Comparing methods with experiment: formation energy

### ilesite (MnSO4·4H2O)
| source | value | notes |
|---|---|---|
| r2SCAN+U+rVV10 | -1.342 eV/atom | calculated |
| expt. | -539.3 kcal/mol for MnSO4(H2O)4, or -1.299 eV/atom | formation enthalpy, 298 K, from decomposition pressures and heats of solution |
| expt. | -2256.4 kJ/mol for MnSO4(H2O)4, or -1.2992 eV/atom | formation enthalpy, 298 K |

### InS (Pnnm)
| source | value | notes |
|---|---|---|
| DFT-r2SCAN | -0.702 eV/atom | calculated |
| DFT-PBEsol | -0.533 eV/atom | calculated |
| DFT-PBE | -0.516 eV/atom | calculated |
| RPA@r2SCAN | -0.739 eV/atom | calculated |
| DFT-HSE06 | -0.622 eV/atom | calculated |
| expt. | -138.1 kJ/mol, or -0.7157 eV/atom | formation enthalpy, 298.15 K |

### B1 UAs
| source | value | notes |
|---|---|---|
| MACE-MPA-0 (machine-learned potential) | -0.694 eV/atom | calculated |
| DFT-r2SCAN | -1.149 eV/atom | calculated |
| DFT-PBEsol | -0.565 eV/atom | calculated |
| DFT (LDA) | -0.497 eV/atom | calculated |
| expt. | -234.3 kJ/mol, or -1.2142 eV/atom | formation enthalpy, 298 K |

### CrF3 (R-3c)
| source | value | notes |
|---|---|---|
| DFT-PBEsol | -2.61 eV/atom | calculated |
| DFT-r2SCAN | -3.105 eV/atom | calculated |
| DFT-HSE06 | -3.054 eV/atom | calculated |
| PBE0 | -3.062 eV/atom | calculated |
| DFT-PBE | -2.645 eV/atom | calculated |
| expt. | -1147 kJ/mol, or -2.971 eV/atom | formation enthalpy, 298.15 K, critical assessment of measured equilibria |